Computed values

With PBE0, we obtain for Cs2Sb (Pnma) (on the r2SCAN+rVV10 structure) a calculated minimum direct energy gap of 1.63 eV.
Calculations on Pr3Ga3Ge2O10S3 (P-62c) with revPBE+D3 yield a formation enthalpy of -2.11 eV per atom.
Calculations on Sr3Ga3TaSi2O14 (P321) with HSE06+D3 (remark: of the electrons alone, at long wavelengths) yield a refractive index n of 1.77 and a birefringence Δn of 0.0517.
With vdW-DF2, we obtain for orthorhombic TiOBr (Pmmn, #59) (remark: in its own antiferromagnetic order) a magnetization M of 0.00 μ_B/atom.
Calculations on monoclinic WCl₄ (C2/m, #12) with optB88-vdW yield a local spin moment on W of 0.00 Bohr magnetons.
With HSEsol, we obtain for monoclinic EuPO₄ (P2₁/c, #14) a bulk modulus B of 133 GPa. When it is measured, the bulk modulus is 127 GPa (polycrystal).
With AM05, we obtain for monoclinic Na₂In₂GeSe₆ (Cc, #9) a formation enthalpy of -0.68 eV per atom.
Calculations on hexagonal FeGe (P6/mmm) with r²SCAN yield a formation enthalpy of 0.00 eV per atom.